Calculated properties

1. Mo$_6$PbS$_8$ Chevrel phase: PBEsol lattice parameter a 9.087 angstrom, cell parameter along the c axis 11.45 angstrom, mass density 6.325 g/cc, average nearest-neighbor distance 2.421 angstrom, distance from molybdenum to the closest atom in its first coordination shell 2.373 angstrom, maximum first-shell Mo–neighbour separation r$_{max}$ 2.751 angstrom; vs measured: a = 9.2, c = 11.43 Å, density 6.18 g/cm³ (Chevrel)
2. NaBaMnF6 in Cc: PBE+U lattice parameter a 5.614 angstrom, unit-cell parameter b 10.02 angstrom, cell parameter along the c axis 10.89 angstrom, β angle of the conventional unit cell 90.90 degrees
3. LiBiF6 in R-3: PBE (remark: doubtful) lattice parameter a 5.380 angstrom; vs measured: a = 5.181, c = 13.99 Å (powder XRD)
4. K$_2$Au$_4$CdS$_4$ in Ibam: PBE lattice parameter a 7.084 angstrom, unit-cell parameter b 10.91 angstrom, cell parameter along the c axis 14.83 angstrom, mass density 6.414 g/cc, average nearest-neighbor distance 2.537 angstrom; vs measured: a = 6.973, b = 10.568, c = 14.69 Å (diffraction, on the paper's own axes)